Computed values

Task: estimate the PET-MAD-S 1.6 (machine-learned potential) result for the (010) surface of InSc2N3 (space group #71) (4.6 Å film).
Answer: surface energy σ 1.18 J m⁻²

Q: What does PET-OMat-S (machine-learned potential) give for Cu2AgTaSe4 (space group P-42m)?
A: The incompressibility is 30 GPa.

Q: What does PET-OMat-S (machine-learned potential) give for Ag substituting for Mg in MgB2TiO6 (space group R-3) (1 in 4)?
A: The energy of substitution is 6.35 eV.

Task: estimate the WC result for Sb at the Te position in ordered CdSe0.5Te0.5 (space group #115) (25% Sb).
Answer: calculated electronic gap between occupied and empty levels 0.000 eV

Task: estimate the PBE0@PBE result for the (010) surface of Hf3SiO8 (space group #65) (9.9 Å film).
Answer: conduction band minimum below the vacuum level 3.96 eV

Q: What does PBE+D3(BJ) give for a (110) film of InAs (about 9 Å thick, with P for the outermost As)?
A: The IP is 5.10 eV.

Task: estimate the HSE06@PBE result for WMoSe4 (space group Pmma).
Answer: calculated largest gap near E_F 1.220 eV and calculated electronic gap between occupied and empty levels 1.220 eV
In the lab, Mo0.5W0.5Se2 (monolayer, P63/mmc) shows an optical gap of 1.63 eV (monolayer, 12 K, photoluminescence).

Task: estimate the DFT-LDA result for the (110) surface of PbGe (space group #216) (13.7 Å film).
Answer: calculated band gap 0.00 eV

Task: estimate the WC result for the (010) surface of ordered RuP0.5As0.5 (space group #31) (11.2 Å film).
Answer: average DOS within approximately ±0.2 eV of the Fermi level 0.807 states/eV per atom

Task: estimate the GFN1-xTB (tight binding) result for a neutral H interstitial in Mo4S5Se3 (space group Pm) (24-atom cell) (remark: doubtful: it relaxed to a cell whose proportions differ from the given one's by over 8%).
Answer: calculated largest gap near E_F 0.459 eV and calculated electronic gap between occupied and empty levels 0.000 eV

Task: estimate the DFT-LDA result for SnMg4GeSi2N8 (space group #1).
Answer: ΔE_f -1.28 eV atom⁻¹

Task: estimate the DFT (PBEsol) result for the (10-10) surface of wurtzite AlP (space group P63mc) (6.7 Å film).
Answer: calculated band gap 1.74 eV
As measured, bulk AlP (zincblende, F-43m) has a band gap of 2.41 eV (300 K, indirect).

Task: estimate the PET-OMat-S (machine-learned potential) result for NiMnS2 (space group #166).
Answer: Voigt–Reuss–Hill shear modulus 40.22 GPa, isotropic Young's modulus in the Voigt–Reuss–Hill (VRH) scheme 103.9 GPa, C11 135.6 GPa, C12 41.79 GPa, C13 64.21 GPa and C33 139.6 GPa

Task: estimate the DFT (PBE) result for Ga2In2N3As (space group #8).
Answer: average DOS within approximately ±0.4 eV of the Fermi level 0.120 states/eV per atom

Task: estimate the PBE+D3(BJ) result for a sheet of Pt3HfSe8 (space group #10) (1 layer).
Answer: mean distance to the closest neighbouring atom 2.536 angstrom, thickness between the outermost atoms 3.213 angstrom, unit cell dimension a 3.715 angstrom and b-axis length 12.45 angstrom

Q: What does r2SCAN meta-GGA give for Zn3SeTe2 (space group #156)?
A: The directional harmonic mean hole mass ⟨1/m_h*⟩⁻¹ is 0.242 m0.